Calculated properties

formula & symmetry & system & method & remark & result & expt. \\
\hline
MgCdSn$_4$O$_6$ & Pm & -2% equibiaxial strain in (001) & rev-vdW-DF2 & - & E$_{strain}$ 2.115 meV per atom; average in-plane stress (σ$_{xx}$ + σ$_{yy}$)/2 (tensile > 0) -0.796 GPa & - \\
Na$_2$FeH$_4$ & Fmmm & parallel spins & LDA & - & average DOS within approximately ±0.4 eV of the Fermi level 0.409 states/eV per atom; spin polarization near the Fermi level -63.58 %; maximum site-projected spin moment 0.902 Bohr magnetons & - \\
SbBSe & R-3m & - & HSE06 & - & computed bandgap energy 0.00 eV & - \\
NaLi$_3$PtO$_4$ & P1 & Cm ordering, 38% unlike pairs & HSE06 & - & computed bandgap energy 1.53 eV & - \\
SrCaGe4O10 & P1 & - & HSE06 & - & E$_{form}$ -2.18 eV/atom & - \\
Bi$_2$GeO$_5$ & Cmc2$_1$ & - & HSE06 & - & computed lowest direct bandgap 3.850 eV; median photon energy hν for optical transitions 8.130 eV & Bi2GeO5 (orthorhombic, Cmc21): optical gap 3.35 eV (powder, nanostructure, from absorption edge near 370 nm, nanosheet microflowers, UV-vis diffuse reflectance) \\
WCo$_2$Pt & I$\bar{4}$m2 & FM & r2SCAN & - & average DOS within approximately ±0.4 eV of the Fermi level 0.635 states/eV per atom; spin polarization near the Fermi level -10.74 %; maximum site-projected spin moment 1.566 Bohr magnetons & - \\
IrCo$_6$ & R$\bar{3}$m & - & PBEsol & - & magnetic moment per atom 1.42 μ_B/atom & - \\
ScAlPAs & Cm & - & PET-OMat-S+D3(BJ) (machine-learned potential) & - & volume 19.7 Å3/atom & - \\
Fe$_2$Ir$_3$ & C2/m & magnetic ordering: 120° spiral & r2SCAN & doubtful & energy difference E − E(ferromagnetic start) 51.28 meV per Fe atom & - \\
MoNi$_4$ & R$\bar{3}$m & - & PBEsol & - & bulk modulus K 226 GPa & - \\
LiAu2F4 & Fd-3m & - & r2SCAN+D3(BJ) & doubtful: it includes the strain energy of another functional's geometry & E$_{form}$ -1.18 eV/atom & - \\
C$_8$H$_5$ClAs$_4$ & P$\bar{1}$ & - & PET-OMat-S+D3(BJ) (machine-learned potential) & doubtful: it relaxed to a cell whose proportions differ from the given one's by over 8%; without LO-TO splitting & highest-frequency Γ mode without LO–TO splitting 3098 cm⁻¹ & - \\
Y$_3$TaO$_7$ & Cmcm & - & r2SCAN-L & doubtful: the result may have an error that comes from the set-up or the analysis & conduction-band effective mass 1.51 m0 & - \\
Sc5Fe4Pd & P4/mmm & - & PBEsol+DMFT & - & maximum long-time d-shell magnetic moment in the paramagnetic phase 1.327 Bohr magnetons; largest equal-time local magnetic moment of any d shell 2.096 Bohr magnetons; quasiparticle mass enhancement 2.452 & - \\
AlB2-type MnB$_2$ & P6/mmm & - & r2SCAN+SOC & not the ground state & average DOS within approximately ±0.2 eV of the Fermi level 0.400 states/eV per atom; maximum site-projected spin moment 2.987 Bohr magnetons; maximum absolute m$_{orb}$ over all atomic sites 0.005 Bohr magnetons & ordered moment 2.6 μB (powder, for Mn, neutron diffraction) \\